According to PBEsol, BaV3O8 (space group R-3, no. 148) has an a of 5.006 Å and a cell length c of 21.58 Å.
According to PBEsol, ScAlGe (space group I4/mmm) has an a of 3.926 Å and a cell length c of 13.68 Å.
According to PBEsol, a copper atom occupying a palladium lattice site (next to 2 Fe, 4 Pd and 6 Pt) in Fe2Pt5Pd5 (space group C2/m, no. 12) (1 in every 15 substituted) has an a of 11.54 Å, a unit cell dimension b of 3.836 Å, a cell length c of 8.629 Å, an average distance from the dopant site to its 12 nearest neighbors of 2.706 Å and a relative change in mean atomic volume of -0.529 %.
According to r2SCAN, a tin atom occupying a gallium lattice site in Rh7Ga (space group Fm-3m, no. 225) (1 in every 4 substituted) has an a of 7.627 Å, an average distance from the dopant site to its 12 nearest neighbors of 2.739 Å and a relative change in mean atomic volume of 1.169 %.
At the r²SCAN+D3(BJ) level, a lutetium atom occupying a hafnium lattice site in ordered Hf0.5Ti0.5Te2 (space group P2/m, no. 10) (1 in every 4 substituted) shows an a of 6.618 Å, a unit cell dimension b of 3.909 Å, a cell length c of 6.771 Å, an average distance from the dopant site to its 6 nearest neighbors of 2.945 Å and a relative change in mean atomic volume of 0.998 %.
At the r2SCAN level, a gold atom occupying a silver lattice site (site 2 of 5) in Ag5CuSn2 (space group Fmm2, no. 42) (1 in every 20 substituted) shows an a of 9.445 Å, a unit cell dimension b of 11.92 Å, a cell length c of 10.29 Å, an average distance from the dopant site to its 12 nearest neighbors of 2.960 Å and a relative change in mean atomic volume of 0.015 %.
At the r2SCAN level, Ba substituting for La in LaPd5P (space group P4/mmm) (1 in 4) shows an a of 4.088 Å, a cell length c of 7.251 Å, an average distance from the dopant site to its 12 nearest neighbors of 3.041 Å and a relative change in mean atomic volume of 0.993 %.
According to r2SCAN, an indium atom occupying a gallium lattice site (site 1 of 2) in Ga3Al4As7 (space group I-4m2, no. 119) (1 in every 6 substituted) has an a of 4.036 Å, a cell length c of 39.89 Å, an average distance from the dopant site to its 4 nearest neighbors of 2.599 Å and a relative change in mean atomic volume of 1.631 %.
At the r2SCAN level, a lead atom occupying a tin lattice site in FeZnSnO4 (space group Imma, no. 74) (1 in every 4 substituted) shows an a of 6.011 Å, a unit cell dimension b of 6.429 Å, a cell length c of 8.668 Å, an average distance from the dopant site to its 6 nearest neighbors of 2.412 Å and a relative change in mean atomic volume of 1.822 %.
At the r²SCAN+D3(BJ) level, S substituting for N in C3N (space group Cmmm) (25% S) shows an a of 4.257 Å, a unit cell dimension b of 7.363 Å, a cell length c of 6.251 Å, a mean separation between the doped site and its nearest neighbour (NN) of 1.490 Å and a relative change in mean atomic volume of -2.228 %.
According to r2SCAN, a mercury atom occupying a silver lattice site in Mg4PdAg2 (space group R-3m, no. 166) (1 in every 8 substituted) has an a of 4.578 Å, a cell length c of 22.26 Å, an average distance from the dopant site to its 11 nearest neighbors of 2.943 Å and a relative change in mean atomic volume of 0.711 %.
According to r2SCAN, a germanium atom occupying a gallium lattice site (site 3 of 4) in Ga4AlN2P3 (space group R3m, no. 160) (1 in every 12 substituted) has an a of 3.621 Å, a cell length c of 44.07 Å, an average distance from the dopant site to its 4 nearest neighbors of 2.165 Å and a relative change in mean atomic volume of 0.906 %.
According to HSE06, Ba2LaRuO6 (space group R-3, no. 148) (remark: not the ground state) has an a of 6.061 Å and a cell length c of 14.64 Å.
At the r²SCAN+D3(BJ) level, a gallium atom occupying a rhenium lattice site (next to 4 S and 2 Se) in MoReS3Se (space group Pmm2, no. 25) (1 in every 4 substituted) shows an a of 3.311 Å, a unit cell dimension b of 12.22 Å, a cell length c of 5.549 Å, an average distance from the dopant site to its 6 nearest neighbors of 2.469 Å and a relative change in mean atomic volume of 2.329 %.
According to r2SCAN, a zinc atom occupying an aluminum lattice site in Fe4AlSi3 (space group P4/mmm, no. 123) (1 in every 4 substituted) has an a of 3.885 Å, a cell length c of 5.512 Å, an average distance from the dopant site to its 8 nearest neighbors of 2.412 Å and a relative change in mean atomic volume of 0.221 %.
At the r2SCAN level, an arsenic atom occupying a germanium lattice site in ordered Mg2IrGe0.5Si0.5 (space group P-6m2, no. 187) (1 in every 4 substituted) shows an a of 4.226 Å, a cell length c of 8.753 Å, an average distance from the dopant site to its 3 nearest neighbors of 2.424 Å and a relative change in mean atomic volume of -0.112 %.
At the r2SCAN level, a palladium atom occupying a gold lattice site in LaAuBi (space group P6_3/mmc, no. 194) (1 in every 12 substituted) shows an a of 4.771 Å, a cell length c of 17.38 Å, an average distance from the dopant site to its 7 nearest neighbors of 2.984 Å and a relative change in mean atomic volume of -0.360 %.
Experiment gives Bi2O2Se (I4/mmm) a = 3.891, c = 12.21 Å (quoted from Boller 1973). At the PBEsol level, Bi2O2Se (space group I4/mmm, no. 139) shows an a of 3.874 Å and a cell length c of 12.15 Å.
According to r2SCAN, Sn3PtS7Te (space group R3m, no. 160) has an a of 7.583 Å and a cell length c of 17.67 Å.
According to PBEsol, SrMnRhGe2 (space group I-4m2, no. 119) has an a of 4.108 Å, a cell length c of 10.84 Å, a ρ of 7.095 g/cm^3, a mean nearest-neighbor separation of 2.599 Å and a minimum atomic pair distance r_min of 2.444 Å.
At the PBEsol level, a potassium atom occupying a strontium lattice site in SrSi2 (space group R-3m, no. 166) (1 in every 8 substituted) shows an a of 3.921 Å, a cell length c of 32.05 Å, an average distance from the dopant site to its 7 nearest neighbors of 3.227 Å and a relative change in mean atomic volume of 1.038 %.
According to r2SCAN, Ti5Se8 (space group C2/m, no. 12) has an a of 12.03 Å, a unit cell dimension b of 7.227 Å and a cell length c of 8.622 Å.
At the r2SCAN level, RhIr2Te6 (space group C2/m, no. 12) shows an a of 20.03 Å, a unit cell dimension b of 4.026 Å and a cell length c of 5.413 Å.
According to r2SCAN, ordered HgS0.25Se0.5Te0.25 (space group P1, no. 1) has an a of 4.400 Å, a unit cell dimension b of 7.592 Å and a cell length c of 7.623 Å.